First-principles data

KTl2TaS4 (space group I-42m) was studied in r²SCAN+rVV10, where its average volume per atom equals 28.0 Å^3/atom.

Mo₂CCl₂ (space group P-3m1) was studied in vdW-DF-cx, where its average volume per atom equals 16.3 Å^3/atom.

LiPdH₃ (space group Pm-3m) was studied in PBEsol, where its average volume per atom equals 8.3 Å^3/atom.

Within r²SCAN, KAlTiO₄ (space group P6₃) is found to have an average volume per atom of 16.2 Å^3/atom.

LuTaCN (space group P4/nmm) was studied in r²SCAN+rVV10, where its average volume per atom equals 12.0 Å^3/atom.

Within r²SCAN, BaSbClF6 (space group R3m) is found to have an average volume per atom of 19.5 Å^3/atom.

Na₃TbTl₄ (space group I-4m2) was studied in r²SCAN, where its average volume per atom equals 26.2 Å^3/atom.

Within HSE06+D3, rock salt KH is found to have an average volume per atom of 20.9 Å^3/atom. When KH (Fm-3m) is measured, the volume is 23.15 Å³/atom (diffraction).

Within r²SCAN+D4, ZrPO₃N (space group Cc) is found to have an average volume per atom of 10.8 Å^3/atom.

Within r²SCAN, Ba₂Pt₂Si (space group Immm) is found to have an average volume per atom of 25.5 Å^3/atom.

Ga₃Si₅P₂ (space group I-4m2) was studied in r²SCAN, where its average volume per atom equals 20.5 Å^3/atom.

Within r²SCAN+rVV10, Cs₂Sn₂O₃ (space group R-3m) is found to have an average volume per atom of 25.4 Å^3/atom. When Cs2Sn2O3 (Pnma) is measured, the volume is 26.63 Å³/atom (diffraction).

Within r²SCAN+rVV10, CaCuBi₂ (space group P4/nmm) is found to have an average volume per atom of 25.3 Å^3/atom.

Sb₂TeS₂ (space group P2₁/c) was studied in r²SCAN+rVV10, where its average volume per atom equals 28.6 Å^3/atom.

Within r²SCAN, Cs₂SbI₂Cl₃ (space group Cm) is found to have an average volume per atom of 43.9 Å^3/atom.

Within r²SCAN, RbGeCl₃ (space group Pna2₁) is found to have an average volume per atom of 31.7 Å^3/atom. As measured, RbGeCl3 (P21/m) has a volume of 30.86 Å³/atom (diffraction).